Computed values

Compound, Space group, Case, experiment, Functional, Remark, Result
Zn3V2O8, Cmce, -, "band gap 2.96 eV (powder, UV-vis absorption edge with integrating sphere)", PBEsol0, -, theoretical widest gap in the density of states around E_F 5.012 eV; theoretical highest occupied to lowest unoccupied eigenvalue gap 5.012 eV
Sc4Ir3Ni, I4/mmm, "Fe substituting for Ir (site 1 of 2), 1 in 12", -, r²SCAN+rVV10, doubtful: it includes the strain energy of another functional's geometry, substitution energy 2.57 eV
TiWSiC₃, P3m1, -, -, DFT (r2SCAN), -, lattice parameter a 3.177 angstrom; c-axis length 8.300 angstrom; theoretical density 6.769 g/cm³; avg. NN distance r_NN 1.949 angstrom; shortest interatomic contact 1.871 angstrom
HgCd₄SeTe₄, Cm, "(010) surface plane, d_slab = 4.5 Å", -, DFT (PBEsol), -, ionisation energy 5.34 eV
GeSb₂SeTe₃, Pm, "I(Se) (3-fold site), 1 in every 4 substituted", -, r²SCAN+rVV10, -, lattice parameter a 7.296 angstrom; cell length b 4.274 angstrom; c-axis length 13.99 angstrom; avg. dopant–NN distance (3 neighbors) 3.037 angstrom; relative change in mean atomic volume 2.512 %
Bi₂Mg₂RbCs, P4mm, "neutral Vac(Bi) (site 1 of 2), 24 atoms per supercell", -, DD-r²SCANH, doubtful, total magnetization of the cell 1 μB
zinc-blende InN, -, "Br(N), 1 in every 16 substituted", -, DFT (r2SCAN), doubtful, substitution energy 1.29 eV
MgSiO₃ post-perovskite, Cmcm, "Co(Mg), 1 in every 6 substituted", -, PBEsol+U, -, total magnetization of the cell 3 μB; maximum atom-resolved spin moment 2.606 μB
AlGaBaTe₄, -, "slab model of the (100) surface, ≈8-Å-thick layer, indices in the ordered crystal's lattice basis", -, DFT (r2SCAN), -, theoretical smallest direct gap 2.018 eV
Zn₂Cu₇Sc₃, R3̄m, -, -, WC, -, mean density of states in a window of roughly ±0.4 eV centred on E_F 0.688 states/eV per atom
MnHf₆P₂, P6̄2m, -, -, hybrid DFT (HSE06), -, magnetic moment 0.34 Bohr magnetons per atom
Mg3Y3AgCuZn, P-6, -, -, DFT (r2SCAN), -, mean density of states in a window of roughly ±0.4 eV centred on E_F 0.779 states/eV per atom